DFT results

## Ag1 Ga1 S1 Se1 (I2_12_12_1), biaxially strained by -2% in the (001) plane
PBE0@PBE results
calculated band gap: 2.53 eV
lab value: Ag1 Ga1 S1 Se1 (alloy, I-42d): band gap = 2.33 eV (nanostructure, UV-vis absorption edge extrapolation)

## Be5 Hg1 Te6 (Cm)
HSE06@PBE results
calculated band gap: 2.39 eV

## CaCdNi5Zn5 (P3m1)
DFT (r2SCAN) results
calculated band gap: 0.00 eV

## Al1 Ga1 In2 O6 (P-6m2), uniaxial [0001] strain of +0.8%
optB88-vdW results
calculated band gap: 1.80 eV

## lanthanum yttriate (P3m1), +2.4% equibiaxial strain in (0001), other strain components zero
DFT (PBE) results
calculated band gap: 3.88 eV

## F2 Rb4 Se2 Sr1 (P4/mmm)
PBEsol+D3(BJ) results
calculated band gap: 1.16 eV

## gallium chloride, two-dimensional crystal
hybrid DFT (HSE06) results
calculated band gap: 5.54 eV

## Al1 Cu1 P4 Sn2 (I-4)
DFT (PBEsol) results
calculated band gap: 0.65 eV

## Mg1 S3 Ti1 (P1)
hybrid DFT (HSE06) results
calculated band gap: 0.95 eV

## Th1 Zn2 (P6/mmm), applied [1-100]–[11-20] shear of +2.4%
LAK results
calculated band gap: 0.00 eV

## Br1 Cl1 In2 (Amm2)
HSE06@PBE results
calculated band gap: 1.07 eV

## cubic SrTiO3 (Pm-3m), -0.5% uniaxial strain along [001]
GW (G0W0 from PBE) results
calculated band gap: 3.30 eV
lab value: unstrained SrTiO3 (Pm-3m): band gap = 3.2 eV (298 K)

## Al1 Sb2 Tl1 (P-4m2), applied [100]–[001] shear of +1.5%
PBE0 results
remark: doubtful: the k-mesh, or the interpolation on it, may be too coarse
calculated band gap: 0.91 eV

## Al2 Bi1 La1 O6 (I-42m), -1.5% [001] uniaxial strain, lateral dimensions fixed
DFT (r2SCAN) results
calculated band gap: 3.09 eV

## copper thiogallate (P4/mmm), -2.4% [001] uniaxial strain, lateral dimensions fixed
PBEsol+D3 results
calculated band gap: 0.00 eV
lab value: unstrained CuGaS2 (I-42d): band gap = 2.49 eV

## C2 Ge1 O8 Sn1 (Cmm2), at the lattice parameters of SnGeSi2O8
HSEsol results
calculated band gap: 4.53 eV